First-principles data

We ran PBEsol on silver cadmium nitride (AgCdN) [P-6m2] (remark: without LO-TO splitting) and found that its top optical phonon is 607 cm⁻¹.

When PTO [Pm-3m] (on the lattice of PbSnO3) is calculated with PBEsol (remark: without LO-TO splitting), the top optical phonon is 399 cm⁻¹. Experiment gives unstrained PbTiO3 (tetragonal, P4mm) a highest zone-centre phonon of 794 cm⁻¹ (single crystal, A1(LO3) mode, Raman).

When willemite-II silicon nitride [I-43d] (at 4 GPa) is calculated with GFN1-xTB (tight binding) (remark: without LO-TO splitting), the top optical phonon is 775 cm⁻¹. In experiments on Si3N4 (beta, P63/m) at ambient pressure, the highest zone-centre phonon is 1045 cm⁻¹ (ceramic, 300 K, micro-Raman).

When Na3Y3Se5S [Cm] (at 1 GPa) is calculated with PBEsol (remark: without LO-TO splitting), the top optical phonon is 245 cm⁻¹.

We ran LAK on hexagonal-diamond germanium (+1.2% biaxial strain in the (0001) plane) (remark: without LO-TO splitting) and found that its top optical phonon is 289 cm⁻¹. Measurements on unstrained Ge (4-layer polytype, P63/mmc) find a highest zone-centre phonon of 299 cm⁻¹ (powder, Raman).

We ran r2SCAN on gallium phosphide (+2% uniaxial strain along [110]) (remark: without LO-TO splitting) and found that its top optical phonon is 362 cm⁻¹. When unstrained GaP (zinc blende, F-43m) is measured, the highest zone-centre phonon is 367 cm⁻¹ (Raman spectroscopy).

We ran MACE-MPA-0 (machine-learned potential) on Sn2CSiO8 [Cmmm] (remark: without LO-TO splitting) and found that its top optical phonon is 2356 cm⁻¹.

We ran Stillinger-Weber (force field) on Cd6S3Se2Te [Cm] (remark: without LO-TO splitting) and found that its top optical phonon is 368 cm⁻¹.

When indium monoselenide [I4/mcm] is calculated with PBE (remark: without LO-TO splitting), the top optical phonon is 220 cm⁻¹. When InSe (gamma (layered), R3m) is measured, the highest zone-centre phonon is 227 cm⁻¹ (Raman).

When indium gallium telluride (InGaTe2) [P-3m1] is calculated with r2SCAN+rVV10 (remark: without LO-TO splitting), the top optical phonon is 247 cm⁻¹.

We ran PET-OMat-S (machine-learned potential) on intermetallic La2RhZn [P4/mmm] (remark: without LO-TO splitting) and found that its top optical phonon is 129 cm⁻¹.

When Ga3As2Bi [I-4m2] is calculated with LDA (remark: without LO-TO splitting), the top optical phonon is 248 cm⁻¹.

We ran LDA on a sheet of lead selenide (remark: without LO-TO splitting) and found that its top optical phonon is 176 cm⁻¹.

When lanthanum iridium silicide (LaIrSi3) [I4mm] (-2% biaxial strain in the (001) plane) is calculated with PBEsol (remark: without LO-TO splitting), the top optical phonon is 395 cm⁻¹.

We ran optB88-vdW on θ-tantalum nitride (remark: without LO-TO splitting) and found that its top optical phonon is 534 cm⁻¹.

We ran PBEsol on Ti4Si3Ge [P2/m] (remark: without LO-TO splitting) and found that its top optical phonon is 390 cm⁻¹.

We ran PBE on indium aluminum phosphide (In2AlP3) [P3m1] (+2% biaxial strain in the (11-20) plane, other dimensions held) (remark: without LO-TO splitting) and found that its top optical phonon is 395 cm⁻¹.

When intermetallic RuCo3 [C2/m] is calculated with PET-OMat-S (machine-learned potential) (remark: without LO-TO splitting), the top optical phonon is 237 cm⁻¹.

When a sheet of BP is calculated with PBE (remark: without LO-TO splitting), the top optical phonon is 956 cm⁻¹.

We ran PET-OMAD-S (machine-learned potential) on intermetallic Li2MgBi [P4/mmm] (remark: without LO-TO splitting) and found that its top optical phonon is 311 cm⁻¹.

We ran PBEsol on LuH2Cl [P6/mmm] (remark: without LO-TO splitting) and found that its top optical phonon is 1429 cm⁻¹.

When scandium niobium silicide (ScNbSi2) [Pmn21] (+2.4% biaxial strain in the (010) plane) is calculated with PET-MAD-S 1.6 (machine-learned potential) (remark: without LO-TO splitting), the top optical phonon is 395 cm⁻¹.

We ran PBEsol on indium gallium oxide (InGaO3) [R3c] (remark: without LO-TO splitting) and found that its top optical phonon is 632 cm⁻¹.

When IrO2 [P42/mnm] (+2% uniaxial strain along [001]) is calculated with r2SCAN (remark: without LO-TO splitting), the top optical phonon is 756 cm⁻¹. In the lab, unstrained IrO2 (rutile, P42/mnm) shows a highest zone-centre phonon of 752 cm⁻¹ (A1g, highest of Raman-active modes only, Raman scattering).

We ran GFN1-xTB (tight binding) on 2H-WSe2 [P63/mmc] (remark: without LO-TO splitting) and found that its top optical phonon is 311 cm⁻¹. Experiment gives WSe2 (P63/mmc) a highest zone-centre phonon of 310 cm⁻¹ (resonant Raman scattering).

We ran LDA on TiSi [Cmmm] (remark: without LO-TO splitting) and found that its top optical phonon is 369 cm⁻¹.

We ran vdW-DF-C09 on wurtzite SiGe [P63mc] (remark: without LO-TO splitting) and found that its top optical phonon is 408 cm⁻¹. Experimentally, Si0.5Ge0.5 (diamond-type random alloy, Fd-3m) has a highest zone-centre phonon of 490 cm⁻¹ (film, 300 K, Raman scattering).

We ran r2SCAN on omega-phase titanium (remark: without LO-TO splitting) and found that its top optical phonon is 236 cm⁻¹.

When a sheet of gallium telluride is calculated with PBEsol (remark: without LO-TO splitting), the top optical phonon is 283 cm⁻¹.

We ran PBEsol on L12 YIn3 (remark: without LO-TO splitting) and found that its top optical phonon is 166 cm⁻¹.

When tetrairon nitride [Pm-3m] is calculated with PBEsol (remark: without LO-TO splitting), the top optical phonon is 597 cm⁻¹.

We ran PBE+D3(BJ) on GeSSe [P3m1] (remark: without LO-TO splitting) and found that its top optical phonon is 350 cm⁻¹.